DFT results

NiAs-type TiAs [P63/mmc]
functional: PET-OMAD-S (machine-learned potential)
VRH shear modulus G: 54.99 GPa
VRH Young's modulus: 142.6 GPa
C11: 168.8 GPa
C12: 57.10 GPa
C13: 126.0 GPa
C33: 176.3 GPa

rock-salt SrSe [Fm-3m], at 4 GPa
functional: PBEsol
VRH shear modulus G: 33.86 GPa
VRH Young's modulus: 86.05 GPa
C11: 150.7 GPa
C12: 18.41 GPa
C44: 20.88 GPa

rock-salt PbTe
functional: LDA
VRH shear modulus G: 29.34 GPa
VRH Young's modulus: 73.37 GPa
C11: 137.8 GPa
C12: 4.55 GPa
C44: 15.69 GPa
Poisson's ratio from the Hill-averaged bulk and shear moduli: 0.250
expt.: shear modulus 21.1 GPa (300 K, from measured sound speeds, ultrasonic pulse-echo), Young's modulus 56 GPa (cubic, polycrystal, 293 K, isotropic average from single-crystal data), C11 107.2 GPa (single crystal, 298 K, adiabatic), C12 7.68 GPa (302 K, ultrasonic pulse-echo), C44 13.22 GPa (rock salt, 300 K), Poisson's ratio 0.26

copper silver iodide Cu3AgI4 [P-43m]
functional: PBE
VRH shear modulus G: 11.18 GPa
VRH Young's modulus: 30.27 GPa
enthalpy of mixing ΔH_mix from the F-43m end members CuI and AgI: 9.407 meV atom⁻¹
Poisson's ratio from the Hill-averaged bulk and shear moduli: 0.354
polycrystalline longitudinal elastic wave velocity vl: 3.000 km s⁻¹
vt (polycrystal): 1.425 km s⁻¹

InB3N4 [P-43m]
functional: MACE-MPA-0 (machine-learned potential)
VRH shear modulus G: 99.19 GPa
VRH Young's modulus: 260.1 GPa
C11: 369.3 GPa
C12: 159.6 GPa
C44: 95.59 GPa
Poisson's ratio from the Hill-averaged bulk and shear moduli: 0.311

SrAlSiH [P3m1], -2.25% biaxial strain in the (0001) plane
functional: PBEsol
VRH shear modulus G: 45.33 GPa
VRH Young's modulus: 109.9 GPa
C11: 170.9 GPa
C12: 55.62 GPa
C13: 30.38 GPa

wurtzite HgSe
functional: PBE
VRH shear modulus G: 13.31 GPa
VRH Young's modulus: 36.16 GPa
C11: 61.67 GPa
C12: 36.96 GPa
C13: 28.24 GPa
C33: 71.39 GPa
expt.: HgSe (F-43m): shear modulus 14.8 GPa (isotropic average of measured elastic constants)

2H-CuAlO2 [P63/mmc]
functional: PBEsol
VRH shear modulus G: 83.10 GPa
VRH Young's modulus: 216.7 GPa
C11: 302.5 GPa
C12: 77.67 GPa
C13: 96.66 GPa

zinc-blende ZnS [F-43m]
functional: PBEsol
VRH shear modulus G: 34.54 GPa
VRH Young's modulus: 90.58 GPa
C11: 107.8 GPa
C12: 66.07 GPa
C44: 48.40 GPa
expt.: shear modulus 32.3 GPa (sphalerite, isotropic polycrystal average), Young's modulus 74.5 GPa (Cleartran grade), C11 98.1 GPa (zinc blende), C12 62.7 GPa (zinc blende), C44 43.6 GPa (sphalerite, single crystal, 298 K)

zinc-blende GaAs [F-43m], at 1.5 GPa
functional: PBEsol
VRH shear modulus G: 43.79 GPa
VRH Young's modulus: 110.4 GPa
C11: 117.0 GPa
C12: 56.84 GPa
C44: 56.33 GPa
expt.: GaAs (F-43m) at ambient pressure: shear modulus 46.6 GPa, Young's modulus 116 GPa, C11 122.1 GPa (298 K), C12 53.2 GPa; GaAs (zinc blende, F-43m) at ambient pressure: C44 59.4 GPa

rock-salt CdS [Fm-3m]
functional: PBEsol
VRH shear modulus G: 38.33 GPa
VRH Young's modulus: 99.87 GPa
energy relative to wurtzite: 84.81 meV atom⁻¹
Poisson's ratio from the Hill-averaged bulk and shear moduli: 0.303
polycrystalline longitudinal elastic wave velocity vl: 4.723 km s⁻¹
vt (polycrystal): 2.512 km s⁻¹
expt.: CdS (P63mc): transverse speed of sound 1.8 km/s (300 K); CdS (hexagonal, P63mc): shear modulus 15 GPa (293 K, polycrystal average from single-crystal data), Young's modulus 42 GPa (polycrystal, 293 K), Poisson's ratio 0.38 (polycrystal, 293 K); CdS (wurtzite, P63mc): longitudinal speed of sound 4.24 km/s

Sn3PbTe4 [Pm-3m]
functional: PBE
VRH shear modulus G: 26.67 GPa
VRH Young's modulus: 65.78 GPa
max. Γ phonon freq. (computed cell): 84.64 cm⁻¹
enthalpy of mixing ΔH_mix from the Fm-3m end members PbTe and SnTe: 4.670 meV atom⁻¹
Poisson's ratio from the Hill-averaged bulk and shear moduli: 0.234
polycrystalline longitudinal elastic wave velocity vl: 3.392 km s⁻¹

TiNbAl2 intermetallic [I4/mmm]
functional: PET-OMat-S (machine-learned potential)
VRH shear modulus G: 67.12 GPa
VRH Young's modulus: 171.6 GPa
C11: 177.6 GPa
C12: 135.8 GPa
C13: 88.12 GPa
C33: 184.1 GPa

IrCuAl intermetallic [P3m1]
functional: SevenNet-0 (machine-learned potential)
VRH shear modulus G: 47.63 GPa
VRH Young's modulus: 132.2 GPa
C11: 284.3 GPa
C12: 179.5 GPa
C13: 132.6 GPa
C33: 313.9 GPa

ordered Ge0.25Si0.75 [P3m1], -1% [0001] uniaxial strain
functional: PBEsol
VRH shear modulus G: 59.05 GPa
VRH Young's modulus: 145.4 GPa
C11: 178.9 GPa
C12: 51.55 GPa
C13: 36.04 GPa

antifluorite Na2Se [Fm-3m]
functional: PET-OMAD-S (machine-learned potential)
VRH shear modulus G: 13.86 GPa
VRH Young's modulus: 34.69 GPa
C11: 42.26 GPa
C12: 13.82 GPa
C44: 13.62 GPa
Poisson's ratio from the Hill-averaged bulk and shear moduli: 0.252

LiPd2Sn intermetallic [Fm-3m]
functional: PET-OMAD-S (machine-learned potential)
VRH shear modulus G: 17.28 GPa
VRH Young's modulus: 49.38 GPa
C11: 116.2 GPa
C12: 115.9 GPa
C44: 56.78 GPa
Poisson's ratio from the Hill-averaged bulk and shear moduli: 0.429

calcite LuBO3 [R-3c]
functional: PBEsol
VRH shear modulus G: 66.10 GPa
VRH Young's modulus: 173.7 GPa
C11: 294.8 GPa
C12: 126.8 GPa
C13: 111.2 GPa

lithium yttrium selenide LiYSe2 [R-3m]
functional: PET-OMAD-S (machine-learned potential)
VRH shear modulus G: 27.24 GPa
VRH Young's modulus: 67.40 GPa
C11: 92.22 GPa
C12: 23.56 GPa
C13: 21.60 GPa
C33: 70.07 GPa

indium aluminum arsenide In2AlAs3 [I-4m2]
functional: PBEsol
VRH shear modulus G: 30.22 GPa
VRH Young's modulus: 77.78 GPa
C11: 108.3 GPa
C12: 27.73 GPa
C13: 47.42 GPa

CsCl-type AlNi
functional: PET-OMAD-S (machine-learned potential)
VRH shear modulus G: 61.54 GPa
VRH Young's modulus: 163.1 GPa
C11: 187.7 GPa
C12: 139.6 GPa
C44: 113.2 GPa
max. Γ phonon freq. (computed cell): 332.1 cm⁻¹
expt.: shear modulus 76 GPa, Young's modulus 188 GPa, C11 199 GPa, C12 143 GPa (B2, single crystal, 298 K), C44 116 GPa

B1 CdO
functional: PBEsol
VRH shear modulus G: 49.11 GPa
VRH Young's modulus: 132.5 GPa
C11: 218.3 GPa
C12: 110.5 GPa
C44: 46.15 GPa
Poisson's ratio from the Hill-averaged bulk and shear moduli: 0.349

brucite MgH2O2 [P-3m1], at 6 GPa
functional: PBE+D3(BJ)
VRH shear modulus G: 58.09 GPa
VRH Young's modulus: 143.6 GPa
C11: 201.9 GPa
C12: 64.49 GPa
C13: 38.83 GPa
expt.: MgH2O2 (P-3m1) at ambient pressure: shear modulus 35.8 GPa (Brillouin elastic constants); MgH2O2 (brucite (CdI2-type, trigonal), P-3m1) at ambient pressure: C12 44.4 GPa (single crystal, 300 K, Brillouin spectroscopy); MgH2O2 (brucite, trigonal, P-3m1) at ambient pressure: C11 156.7 GPa (single crystal, 300 K, Brillouin scattering), C13 12 GPa (single crystal, 300 K, Brillouin scattering)

LiMgPtSn intermetallic [F-43m]
functional: PET-OMAD-S (machine-learned potential)
VRH shear modulus G: 39.11 GPa
VRH Young's modulus: 102.6 GPa
C11: 110.9 GPa
C12: 80.32 GPa
C44: 71.85 GPa
Poisson's ratio from the Hill-averaged bulk and shear moduli: 0.311